{"formula": "TiRuNiAl", "sg": "P4mm", "xc": "WC", "remark": "doubtful", "mean carrier speed at the Fermi energy [10⁵ m/s]": 3.560}
{"formula": "SiIn", "sg": "Fm-3m", "xc": "r²SCAN", "remark": "doubtful: it includes the strain energy of another functional's geometry", "relative total energy (I-4m2 phase taken as zero) [meV/atom]": -13.90}
{"formula": "cristobalite-type BAsO4", "case": "+1.5% biaxial strain parallel to (110), zero out-of-plane strain", "xc": "PBEsol", "average nearest-neighbor distance ⟨d_NN⟩ [Å]": 1.516, "minimum first-shell distance around O [Å]": 1.476, "maximum first-shell bond length around oxygen [Å]": 1.476}
{"formula": "zinc blende SnC", "xc": "PET-MAD-S 1.6 (machine-learned potential)", "remark": "without LO-TO splitting", "top zone-centre optical mode [cm⁻¹]": 545}
{"formula": "CaC2-III", "sg": "C2/m", "xc": "PBEsol", "relative total energy (I4/mmm phase taken as zero) [meV/atom]": -5.34}
{"formula": "Co2OTe", "sg": "P3m1", "case": "+3.6% uniaxial deformation along [11-20]", "xc": "PBEsol", "magnetic moment [Bohr magnetons per atom]": 0.65}
{"formula": "Al2GaNP2", "sg": "P3m1", "case": "under 3 GPa pressure", "xc": "PET-OMAD-S+D3(BJ) (machine-learned potential)", "lowest ω_opt(Γ) (< 0 if imaginary) [cm⁻¹]": 72.77}
{"formula": "Au3In2Sn", "sg": "C2/m", "xc": "PBE+D3", "remark": "doubtful: it includes the strain energy of another functional's geometry", "ΔE_f [eV atom⁻¹]": -0.10}
{"formula": "SnSiTe", "sg": "P4/nmm", "case": "+1.6% biaxial strain in the (001) plane", "xc": "r²SCAN+rVV10", "electronic density of states near the Fermi level (within about 0.2 eV) [states/eV per atom]": 0.379, "average in-plane stress (tensile positive) [GPa]": 2.020}
{"formula": "Li5CrNi4O10", "sg": "R-3m", "xc": "PBE+U", "magnetic moment [Bohr magnetons per atom]": 0.35}
{"formula": "fluorite-type MgF2", "sg": "Fm-3m", "case": "at 4 GPa", "xc": "MACE-MPA-0 (machine-learned potential)", "cell volume per atom [Å³/atom]": 9.9, "measured": "MgF2 (P42/mnm) at ambient pressure: volume 10.73 Å³/atom (diffraction)"}
{"formula": "HfZrNi6", "sg": "P-6m2", "case": "+3% uniaxial strain along [11-20], other dimensions held", "xc": "PBEsol", "electronic density of states near the Fermi level (within about 0.2 eV) [states/eV per atom]": 0.279}